Simulation summary

Crystal	Space group	Case	Theory	Remark	Result	observed
ZnCsSbCl$_{6}$	P312	-	PBEsol	-	bulk modulus B 16 GPa	-
AuAg$_{2}$RbS$_{2}$	C2/m	-1.6% biaxial strain parallel to (010)	r2SCAN	without LO-TO splitting	highest phonon wavenumber at q = 0 (without LO–TO splitting) 348 1/cm	-
ordered CdS$_{0.2}$Te$_{0.8}$	R3m	under uniaxial strain of -1.6% in the [1-100] direction	HSE06	-	average transverse strain 0.529 %	-
BaCF	C2/m	-1.2% biaxial strain parallel to (001)	HSE06	-	calculated band gap 4.7 eV	-
BaGeAs$_{2}$O$_{8}$	C2/m	biaxially strained by +1% in the (001) plane, cell otherwise fixed	r2SCAN	-	minimum optical phonon frequency ω$_{min}$ at the Γ point (imaginary modes negative) 60.80 1/cm	-
LaBaS$_{2}$F	P4/nmm	-	r2SCAN	without LO-TO splitting	highest phonon wavenumber at q = 0 (without LO–TO splitting) 370 1/cm	-
gold monocyanide	R3m	-	rVV10	-	minimum optical phonon frequency ω$_{min}$ at the Γ point (imaginary modes negative) 227.6 1/cm	-
ZnHg$_{2}$Be$_{3}$Te$_{6}$	P3m1	-	SevenNet-l3i5+D3(BJ) (machine-learned potential)	-	cell volume per atom 27 Å3/atom	-
Sr$_{2}$PN	Cm	-	r2SCAN	-	ρ 3.414 g cm⁻³; average nearest-neighbor distance ⟨d$_{NN}$⟩ 2.404 Å; length of lattice vector a 15.30 Å; lattice parameter b 3.842 Å; c-axis length 7.309 Å; conventional unit cell angle β 94.31 degrees	-
HgLiFrTeSe	C222$_{1}$	-	PBEsol	doubtful	low-frequency dielectric constant 14	-
L10 iron platinum	-	-	AM05	-	near-Fermi-level density of states (DOS, window half-width ≈ 0.2 eV) 0.641 states/eV per atom; mean Fermi velocity ⟨v$_{F}$⟩ 5.175 10⁵ m/s; spin polarisation near the Fermi level -38.03 %; largest atomic spin magnetic moment 2.838 μB	ordered moment 2.8 μB (for Fe, by neutron diffraction, on a bulk sample)
PtZrBa$_{2}$O$_{6}$	Fm-3m	-	PBEsol	-	Voigt–Reuss–Hill shear modulus 93.51 GPa; VRH Young's modulus 238.5 GPa; C11 350.5 GPa; C12 89.87 GPa; C44 74.70 GPa	-
Sr$_{2}$FrF$_{5}$	I4/mmm	-	MS0	doubtful	hole conductivity effective mass (directional harmonic mean) 3.712 mₑ	-
ordered Cs$_{0.4}$Li$_{0.6}$At	C2/m	-	PET-MAD-S 1.6 (machine-learned potential)	doubtful: it relaxed to a cell whose proportions differ from the given one's by over 8%; without LO-TO splitting	highest phonon wavenumber at q = 0 (without LO–TO splitting) 283 1/cm	-
RhNbBaAs$_{2}$	I-4m2	-	r2SCAN	doubtful	electrical resistivity at 300 K 163 μΩ·cm	-
gamma-calcium orthosilicate	Pnma	-	WC	doubtful: it includes the strain energy of another functional's geometry	formation enthalpy -3.1 eV atom⁻¹	formation enthalpy -539 kcal/mol, or -3.339 eV/atom (γ, single crystal, 298 K)
Al$_{3}$BN$_{2}$P$_{2}$	P-4m2	-	HISS	-	minimum optical phonon frequency ω$_{min}$ at the Γ point (imaginary modes negative) 195.8 1/cm	-
MoNbSi$_{4}$	C2/m	at p = 6 GPa	HSE06	-	near-Fermi-level density of states (DOS, window half-width ≈ 0.2 eV) 0.220 states/eV per atom	-
Sr2CuAl	R3m	-	r2SCAN	-	formation enthalpy -0.1 eV atom⁻¹	-
zinc-blende beryllium telluride	-	+3.38% shear deformation between [110] and [001]	HSE06	-	calculated band gap 2.5 eV	unstrained BeTe (F-43m): band gap 2.8 eV (indirect)
Pt2Mo-type VNi2	Immm	-	r2SCAN	-	near-Fermi-level density of states (DOS, window half-width ≈ 0.2 eV) 0.815 states/eV per atom; mean Fermi velocity ⟨v$_{F}$⟩ 3.646 10⁵ m/s; unscreened plasma energy averaged over polarisation directions 5.441 eV; directionally averaged resistivity–mean free path product 6.851 10⁻¹⁶ Ω m²	-
CsLi2F3	Immm	in the unit cell of RbLi2F3	r2SCAN	-	low-frequency dielectric constant 7	-
CoMoTiHf	P4mm	-	LDA	-	formation enthalpy -0.3 eV atom⁻¹	-
Ta2NbVN4	P4mm	-	PBEsol	not the ground state; doubtful; without LO-TO splitting	highest phonon wavenumber at q = 0 (without LO–TO splitting) 660 1/cm	-